Computed values

We ran DFT-PBEsol on calcium incorporated on the gadolinium sublattice (Ca_Gd) (site 2 of 2) in cubic gadolinium sesquioxide (on 1 of 16 sublattice sites) and found that its net spin moment of the cell is 104 μB and its largest spin moment on one atom is 6.761 μB.

When the neutral selenium vacancy (V_Se) in MgPbSeTe [R3m] (28-site supercell, all Δμ = 0 relative to the elemental phases) is calculated with DFT-PBE, the formation energy is 2.52 eV.

When Ge2SSe [P21/m] is calculated with rVV10, the mean spacing of the layers is 5.490 Å.

When a 2D slab of antimony(III) bromide (SbBr3) [C2/m] (2L) is calculated with PET-MAD-S 1.6+D3(BJ) (machine-learned potential), the cleavage energy is 0.20 J/m2.

We ran DFT-r2SCAN on a 2D slab of ordered W0.5Mo0.5Se0.75S0.25Te and found that its mean distance to the nearest neighbour is 2.556 Å, its height between the outermost atoms is 3.515 Å, its lattice constant a is 6.840 Å, its lattice constant b is 11.85 Å, its mean distance from S to its 3 nearest neighbours is 2.422 Å and its mean distance from Se to its 3 nearest neighbours is 2.557 Å.

We ran DFT-r2SCAN on the (100) facet of ordered Hf0.5Zr0.5O2 [P21] (10.2 Å slab) and found that its ionization potential is 7.54 eV.

When Pb3CdSn2Se6 [Cmmm] is calculated with PET-OMat-S (machine-learned potential), the formation energy is -0.50 eV/atom.

When K2TeO3 [P-3] is calculated with DFT-PBEsol, the formation energy is -1.56 eV/atom.

When SnP (I4mm) is measured, a = 3.831, c = 5.963 Å and the density is 5.68 g/cm³ (GeP type, tetragonal, high-pressure phase quenched to ambient, powder X-ray diffraction). We ran DFT-PBE on tin monophosphide (SnP) [I4mm] and found that its lattice constant a is 3.870 Å, its lattice constant c is 6.088 Å, its density is 5.453 g/cm³, its mean distance to the nearest neighbour is 2.638 Å and its shortest distance between two atoms is 2.638 Å.

We ran PET-MAD-S 1.6 (machine-learned potential) on Hf5Al2C3 [R-3m] and found that its shear modulus (Hill average) is 114.8 GPa, its Young's modulus (Hill average) is 271.4 GPa, its elastic constant C11 is 308.5 GPa, its elastic constant C12 is 58.32 GPa, its elastic constant C13 is 79.17 GPa and its elastic constant C33 is 234.7 GPa.

We ran PET-OMAD-S+D3(BJ) (machine-learned potential) on ordered Hg0.5Zn0.5S0.5Se0.5 [P3m1] and found that its elastic constant C44 is 15.16 GPa, its Poisson's ratio (Hill average) is 0.370, its longitudinal speed of sound in a polycrystal is 3.642 km/s, its transverse speed of sound in a polycrystal is 1.652 km/s and its elastic Debye temperature is 194.9 K.

We ran PBE+D3(BJ) on a 2D slab of ZrSeTe [P3m1] (1 layer thick) and found that its cleavage energy is 0.49 J/m2.